Computed values

formula & space group & system & theory & remark & result & expt. \\
\hline
intermetallic YVCoAu & #38 & - & r2SCAN meta-GGA & - & electronic DOS in a window of about ±0.2 eV centered on the Fermi energy 0.630 states/eV per atom; mean Fermi velocity ⟨v$_F$⟩ 2.568 10⁵ m/s & - \\
iron phosphide Fe$_4$P & #221 & - & revPBE & - & electronic DOS in a window of about ±0.2 eV centered on the Fermi energy 1.041 states/eV per atom; degree of spin polarisation around E$_F$ -62.17 %; largest atomic spin magnetic moment 3.129 μ_B & - \\
ordered NiGe$_{0.25}$Si$_{0.75}$ & #6 & +3.38% shear, axes [001] and [100] & DFT-LDA & - & electronic DOS in a window of about ±0.2 eV centered on the Fermi energy 0.299 states/eV per atom & - \\
CuGaTe2 & C2/m & on the lattice of CuInTe2 & DFT (PBE) & - & electronic DOS in a window of about ±0.2 eV centered on the Fermi energy 0.701 states/eV per atom; mean Fermi velocity ⟨v$_F$⟩ 5.759 10⁵ m/s & - \\
intermetallic In$_3$Sn$_2$ & #69 & ε$_{biax}$ = +0.8% in the (001) plane & DFT (PBEsol) & - & electronic DOS in a window of about ±0.2 eV centered on the Fermi energy 0.510 states/eV per atom; mean in-plane stress σ$_∥$ (positive = tensile) 0.296 GPa & - \\
niobium zirconium silicide NbZr$_3$Si$_4$ & #47 & at the lattice parameters of NbTi$_3$Si$_4$ & DFT-LDA & - & electronic DOS in a window of about ±0.2 eV centered on the Fermi energy 0.483 states/eV per atom & - \\
ordered CdS$_{0.5}$Se$_{0.5}$ & #166 & - & DFT (PBE) & doubtful & electronic DOS in a window of about ±0.2 eV centered on the Fermi energy 0.107 states/eV per atom & - \\
intermetallic Hf$_5$Nb$_3$ & #6 & - & DFT-LDA & - & electronic DOS in a window of about ±0.2 eV centered on the Fermi energy 1.156 states/eV per atom & - \\
intermetallic Mg$_2$ScTa & #25 & ε$_{biax}$ = +2.4% in the (001) plane & DFT-LDA & - & electronic DOS in a window of about ±0.2 eV centered on the Fermi energy 0.848 states/eV per atom; energy relative to the unstrained structure 7.756 meV/atom; mean in-plane stress σ$_∥$ (positive = tensile) 2.938 GPa & - \\
MnFePd3Ni3 & P4mm & -0.5% biaxial strain in the (001) plane & r²SCAN+rVV10 & - & electronic DOS in a window of about ±0.2 eV centered on the Fermi energy 0.507 states/eV per atom; degree of spin polarisation around E$_F$ -43.23 %; largest atomic spin magnetic moment 3.942 μ_B & - \\
ordered MnSe$_{0.5}$Te$_{0.5}$ & #187 & ε$_{biax}$ = +1.6% in the (0001) plane & rev-vdW-DF2 & doubtful & electronic DOS in a window of about ±0.2 eV centered on the Fermi energy 0.106 states/eV per atom & - \\
Se & #221 & - & PBE+D3(BJ) & - & electronic DOS in a window of about ±0.2 eV centered on the Fermi energy 0.476 states/eV per atom; energy relative to the P3121 phase 104.0 meV/atom & - \\
tantalum vanadium molybdenum sulfide TaV$_2$MoS$_6$ & #146 & - & DFT (PBE) & not the ground state & electronic DOS in a window of about ±0.2 eV centered on the Fermi energy 0.591 states/eV per atom; degree of spin polarisation around E$_F$ 58.33 %; largest atomic spin magnetic moment 1.302 μ_B & - \\
ordered Nb$_{0.5}$Ta$_{0.5}$C & #123 & - & DFT (PBEsol) & - & electronic DOS in a window of about ±0.2 eV centered on the Fermi energy 0.329 states/eV per atom; mean Fermi velocity ⟨v$_F$⟩ 8.650 10⁵ m/s & - \\
intermetallic TiNbAl$_2$ & #47 & - & DFT-LDA & - & electronic DOS in a window of about ±0.2 eV centered on the Fermi energy 0.666 states/eV per atom; mean Fermi velocity ⟨v$_F$⟩ 3.867 10⁵ m/s & - \\
Pd2InAs & Pmn21 & - & MS2 & - & electronic DOS in a window of about ±0.2 eV centered on the Fermi energy 0.280 states/eV per atom & - \\
Na & #229 & - & DFT (PBE) & - & electronic DOS in a window of about ±0.2 eV centered on the Fermi energy 0.468 states/eV per atom; mean Fermi velocity ⟨v$_F$⟩ 10.50 10⁵ m/s & - \\
NbMoSe2Te2 & - & sheet, -3% biaxial strain in its plane & DFT-LDA & - & electronic DOS in a window of about ±0.2 eV centered on the Fermi energy 0.387 states/eV per atom & - \\
tungsten platinum selenide WPtSe$_4$ & #164 & - & r²SCAN+rVV10 & doubtful & electronic DOS in a window of about ±0.2 eV centered on the Fermi energy 0.189 states/eV per atom & - \\
intermetallic Cu$_2$PdSn & #225 & - & DFT-LDA & - & electronic DOS in a window of about ±0.2 eV centered on the Fermi energy 0.315 states/eV per atom; mean Fermi velocity ⟨v$_F$⟩ 10.12 10⁵ m/s & - \\
yttrium manganese silicide YMnSi & #129 & - & r2SCAN meta-GGA & - & electronic DOS in a window of about ±0.2 eV centered on the Fermi energy 0.476 states/eV per atom; degree of spin polarisation around E$_F$ -60.08 %; largest atomic spin magnetic moment 2.429 μ_B & - \\
ordered In$_2$S$_{1.5}$Te$_{1.5}$ & #12 & - & DFT-LDA & - & electronic DOS in a window of about ±0.2 eV centered on the Fermi energy 0.224 states/eV per atom & - \\
L10 PtCo & - & at a pressure of 3 GPa & r2SCAN meta-GGA & - & electronic DOS in a window of about ±0.2 eV centered on the Fermi energy 0.732 states/eV per atom; mean Fermi velocity ⟨v$_F$⟩ 4.651 10⁵ m/s; degree of spin polarisation around E$_F$ -59.23 %; largest atomic spin magnetic moment 2.139 μ_B & PtCo (P4/mmm): ordered moment = 1.7 μB (for Co, on a powder) \\
rock salt InTe & - & ε$_{biax}$ = +1% in the (001) plane & DFT-LDA & - & electronic DOS in a window of about ±0.2 eV centered on the Fermi energy 0.436 states/eV per atom; energy relative to the unstrained structure 1.505 meV/atom; mean in-plane stress σ$_∥$ (positive = tensile) 1.009 GPa & - \\